Computed values

When Cu₇Ni (Fm3̄m, #225) is calculated with EAM (force field), the B0 is 137 GPa.
We ran DFT (PBEsol) on Mg₂LaTaO₆ (R3̄, #148) (+1% uniaxial strain along [11-20]) and found that its volume is 13 Å³ per atom.
When NbSe₂ (P6₃/mmc, #194) (-3% uniaxial strain along [1-100]) is calculated with r2SCAN+D3(BJ), the volume is 21 Å³ per atom. Measurements on unstrained NbSe2 (P-6m2) find a volume of 22.24 Å³/atom (diffraction).
We ran HISS+SOC on VIr3 (Pm-3m) (at 2 GPa) and found that its C44 is 324.4 GPa, its Voigt-Reuss-Hill Poisson ratio ν_VRH is 0.222, its aggregate compressional wave velocity VP is 6.212 km s⁻¹, its transverse elastic wave velocity in the polycrystal is 3.716 km s⁻¹ and its Debye temperature from elastic wave velocities is 515.3 K.